First-principles data

zinc-blende ScP; HSE06; calculated direct gap Eg^dir: 2.43 eV; D_calc: 2.43 g cm⁻³; vs measured: ScP (Fm-3m): band gap = 1.1 eV (p to d gap), density = 3.28 g/cm³ (X-ray)
Cd2TeI2 in P3m1; HSE06; calculated direct gap Eg^dir: 1.30 eV
KTh₂AsSe₃ in Cc; HSE06; calculated direct gap Eg^dir: 1.81 eV
Mn(CN)₂ in P4₂nm; r²SCAN; calculated direct gap Eg^dir: 3.39 eV
TlBiOF2 in P21/m; HSE06; calculated direct gap Eg^dir: 4.54 eV
NaVBr₃ in R32; r²SCAN+rVV10; calculated direct gap Eg^dir: 2.19 eV
FeF₂ in P-31m; r²SCAN+U+rVV10; calculated direct gap Eg^dir: 2.64 eV
Li₂PdO₂ in Immm; HSE06; calculated direct gap Eg^dir: 3.75 eV
SnBrCl in Amm2; HSE06; calculated direct gap Eg^dir: 3.41 eV; calculated Eg (with SOC): 3.25 eV
TlSrTaO₄ in Cmcm; HSE06; calculated direct gap Eg^dir: 3.73 eV; D_calc: 8.53 g cm⁻³; energy relative to competing phases: 102 meV atom⁻¹
KVF₃ in I4/mcm; r²SCAN+rVV10; calculated direct gap Eg^dir: 2.46 eV
LuPaSe₄ in P2/c; HSE06; calculated direct gap Eg^dir: 2.24 eV
Cs₂AuICl₆ in C2/m; r²SCAN+rVV10; calculated direct gap Eg^dir: 1.37 eV
Cs2RbCdI5 in I4/mcm; HSE06; calculated direct gap Eg^dir: 3.92 eV
beta-NaFeO2-type LiGaS₂; HSE06; calculated direct gap Eg^dir: 4.25 eV; vs measured: band gap = 4.15 eV (orthorhombic Pna21, single crystal, optical absorption)
CuCrF6 in P21/c; r²SCAN+U; calculated direct gap Eg^dir: 0.62 eV
Ba₂MnRhO₆ in P-3m1; r²SCAN+U; calculated direct gap Eg^dir: 0.20 eV
AgHF₃ in Pnma; r²SCAN; calculated direct gap Eg^dir: 1.09 eV
KHAs₂O₆ in C2; HSE06; calculated direct gap Eg^dir: 4.75 eV; D_calc: 2.89 g cm⁻³; energy relative to competing phases: 124 meV atom⁻¹
Fr₂NaSbCl₆ in Fm-3m; HSEsol; calculated direct gap Eg^dir: 4.00 eV; calculated Eg (with SOC): 3.72 eV; D_calc: 4.28 g cm⁻³; energy relative to competing phases: -1 meV atom⁻¹
CsBrF2 in R-3m; HSE06; calculated direct gap Eg^dir: 4.97 eV
Rb2CuSbSe4 in P21/m; HSE06; calculated direct gap Eg^dir: 1.48 eV
Li₄CuAlSe₄ in P2₁/m; HSE06; calculated direct gap Eg^dir: 3.13 eV
Pd₂SeS₃ in Cc; optB86b-vdW; calculated direct gap Eg^dir: 1.15 eV
Cs₄SrV₂O₈ in C2; PBE; calculated direct gap Eg^dir: 3.91 eV
AgFeCl₃ in Cc; HSE06; calculated direct gap Eg^dir: 3.49 eV
K2MoO2S2 in C2/c; HSE06; calculated direct gap Eg^dir: 3.07 eV
AgHgI in F-43m; HSE06+D3; calculated direct gap Eg^dir: 0.41 eV; D_calc: 8.27 g cm⁻³; energy relative to competing phases: 235 meV atom⁻¹
Al₂Te₅ in C2/m; HSE06; calculated direct gap Eg^dir: 1.85 eV
Li₂Y₂CdTe₅ in P3m1; HSE06; calculated direct gap Eg^dir: 2.55 eV; D_calc: 5.21 g cm⁻³; energy relative to competing phases: 26 meV atom⁻¹
BiCdO2I in C2/m; HSE06; calculated direct gap Eg^dir: 3.51 eV; vs measured: BiCdO2I (alloy, I4/mmm): band gap = 2.52 eV (nanostructure, optical absorption edge)
LiBiS₂ in Fd-3m; PBE; calculated direct gap Eg^dir: 2.02 eV